Crystal	Symmetry	System	experiment	Theory	Remark	Result
sodium bismuth sulfide NaBiS2	I41/amd	-	NaBiS2 (alloy, Fm-3m): band gap = 1.4 eV (nanostructure, optical absorption)	r2SCAN+rVV10	-	calculated min. direct gap 1.11 eV
Sc2Ti5O13	Cmcm	-	-	r²SCAN	-	density 3.76 g/cc; E_hull (compound itself excluded from the hull) 19 meV atom⁻¹; cohesive energy 6.86 eV/atom
neodymium copper antimonide Nd3Cu3Sb4	I-43d	-	-	r2SCAN+rVV10	-	density 8.08 g/cc; E_hull (compound itself excluded from the hull) -10 meV atom⁻¹
cesium nickel selenide Cs3Ni2Se4	P21/m	-	-	r²SCAN	-	ΔH_f -0.89 eV/atom
yttrium tungsten carbide Y2WC2	C2/c	-	-	r²SCAN	with spin-orbit coupling	E_hull (compound itself excluded from the hull) 43 meV atom⁻¹
β-Nb2N	-	isolated Mo impurity	-	r²SCAN	-	heat of solution of molybdenum on the niobium sublattice 0.62 eV; ΔH_sol(Mo on Nb site) at saturation 0.64 eV; misfit volume of substitutional molybdenum on the niobium sublattice -1.9 Å3; Mo_Nb–vacancy binding energy 0.38 eV
D022 TaNi3	-	-	-	r²SCAN	-	calculated electronic band gap 0.00 eV
iron chromium nitride FeCr7N16	P-6m2	-	-	r²SCAN	-	density 5.68 g/cc; E_hull (compound itself excluded from the hull) 281 meV atom⁻¹
La2YMgSiN5	P-1	-	-	r2SCAN+rVV10	-	density 5.89 g/cc; E_hull (compound itself excluded from the hull) 93 meV atom⁻¹; cohesive energy 5.87 eV/atom
potassium calcium tin chloride K2CaSnCl6	P21/c	-	-	r2SCAN+rVV10	-	net magnetic moment μ 0.00 μB per atom
CsZr2Ti4GaSi9Te2	P-4m2	-	-	r2SCAN+rVV10	-	average volume per atom 18.0 Å3/atom
AsN	P63mc	-	-	HSE	-	calculated electronic band gap 2.22 eV
Nd2Ge2O7	Fd-3m	-	-	r²SCAN	-	modulus of rigidity 107 GPa; Young's modulus E 273 GPa
Mg24CrV5O30	C2/m	-	-	r2SCAN+U	-	bulk modulus B_0 170 GPa
Sc5Os4In intermetallic	P4/m	(120) surface	-	r²SCAN	-	surface energy 2.00 J m⁻²
potassium lanthanum telluride KLa2Te3	P-3m1	-	-	r2SCAN+rVV10	-	ΔH_f -1.77 eV/atom